Simulation summary

compound	space group	system	functional	remark	result	experiment
MgBe2SeS2	Cc	+2.4% uniaxial strain along [001], other dimensions held	r2SCAN	without LO-TO splitting	ω_max(Γ) 542 1/cm	-
Rb2TlI3	Immm	+1.5% biaxial strain in the (001) plane	r2SCAN	without LO-TO splitting	ω_max(Γ) 78 1/cm	-
Ba2ReH7	No. 8	-1.6% biaxial strain in the (001) plane	r2SCAN	-	static k value 11	-
PbGe3Si	Imm2	-	PBEsol	-	volume per atom 25 Å³ per atom	-
BaIn2PbO6	No. 148	-	HSE06	-	lowest q = 0 optical phonon frequency ν_opt (minus sign if imaginary) 68.69 1/cm	-
AgCr4NiS8	No. 216	on the lattice of AgCr4NiSe8	LDA	doubtful	maximum atom-resolved spin moment 2.712 μB	-
SnSiO4	No. 82	+3% biaxial strain in the (001) plane	GAM	-	computed minimum direct energy gap 3.287 eV	-
SrCa3Ge4	No. 8	-1% uniaxial strain along [100]	PET-OMAD-S (machine-learned potential)	without LO-TO splitting	ω_max(Γ) 212 1/cm	-
MgZrAg	P4/nmm	-	PBEsol	-	ρλ product along [001] 17.36 10⁻¹⁶ Ω m²	-
Hf2NbGe	No. 123	-	PBEsol	-	compression modulus 139 GPa	-
Nb2FePtSn2	I-42d	-	r2SCANh	-	volume per atom 19 Å³ per atom	-
tetra-auricupride (AuCu)	-	+2% uniaxial strain along [100], other dimensions held	r2SCAN	-	nearest-neighbor distance averaged over all atoms 2.724 Å; minimum distance from Au to its nearest neighbors 2.724 Å; maximum first-shell bond length around gold 2.864 Å	-
CsSnGaF6	No. 1	-	SG4	doubtful	harmonic average of the effective mass of holes over crystal directions 2.543 m_0	-
MnFeB2	No. 38	+3% biaxial strain in the (001) plane	HISS	-	volume per atom 9 Å³ per atom	-
MgSc2Sn	P4/mmm	-	r2SCAN	-	(ρλ)_ab 14.29 10⁻¹⁶ Ω m²; ρλ product along [001] 17.25 10⁻¹⁶ Ω m²	-
ScAgTe2	No. 160	-	PBEsol	-	volume per atom 28 Å³ per atom	-
CuFeI4	No. 82	-	HSE06	not the ground state	magnetization M 0.8 μB per atom	-
Sr2CaInO	P4/mmm	-	HSE12s	-	computed E_gap 0.0 eV	-
CdFe2SiP	No. 107	-	r2SCAN-L	-	formation energy from the elements -0.1 eV per atom	-
wurtzite MgTe	P63mc	+1.5% biaxial strain in the (0001) plane	B1WC	-	computed minimum direct energy gap 3.183 eV; E_strained − E_unstrained 2.994 meV per atom; average in-plane normal stress (+ tensile, − compressive) 0.890 GPa	unstrained MgTe (β, wurtzite, P63mc): band gap = 3.49 eV (direct)
hexagonal Ni2Si	-	-	r2SCAN	-	formation energy from the elements -0.5 eV per atom	Ni2Si (anti-PbCl2 type, low-temperature form, Pnma): formation enthalpy = -132 kJ/mol (298 K)
TaPd2P2	P-3m1	-	PET-OMat-S (machine-learned potential)	without LO-TO splitting	ω_max(Γ) 320 1/cm	-
InGaTe2	No. 140	-1% uniaxial strain along [100]	HSE06	-	E_strained − E_unstrained 0.311 meV per atom; uniaxial stress (tension positive) -0.322 GPa	-
AlPtS2	No. 166	-	PBEsol	-	lowest q = 0 optical phonon frequency ν_opt (minus sign if imaginary) 112.9 1/cm	-
HfWTi2Si4	No. 6	-	r2SCAN+SOC	-	volume per atom 15 Å³ per atom	-
In6P4SbAs	No. 8	-	r2SCAN+SOC	doubtful: the gap is so narrow that the bands may be crossed or inverted	computed minimum direct energy gap 0.036 eV	-
Ag2HgSiSe4	No. 121	+2.25% shear strain between [110] and [001]	PBEsol	-	computed E_gap 0.0 eV	-
Mg3Hg2Se5	No. 160	-	r2SCAN+rVV10	-	harmonic average of the effective mass of holes over crystal directions 0.249 m_0	-
Ba2PdCuSb2	No. 187	-	r2SCAN	-	density of electronic states g(E) within roughly 0.2 eV on either side of the Fermi level 0.279 states/eV per atom; directionally averaged bare plasma frequency 3.101 eV; bare in-plane plasma frequency ω_p,ab 3.796 eV; Drude ħω_p (c-axis component) 0.181 eV; direction-averaged resistivity scaling figure of merit (ρ_0λ) 35.86 10⁻¹⁶ Ω m²; (ρλ)_ab 23.94 10⁻¹⁶ Ω m²	-
GaNbO4	No. 119	-	optB86b-vdW	-	volume per atom 12 Å³ per atom	GaNbO4 (C2): volume = 12.59 Å³/atom (diffraction)
Fe2Zn2Ge	No. 164	-	LAK	doubtful: it includes the strain energy of another functional's geometry	formation energy from the elements 0.2 eV per atom	-
Hf2N2S	No. 164	+1.5% uniaxial strain along [0001]	PBEsol	-	computed minimum direct energy gap 1.985 eV	-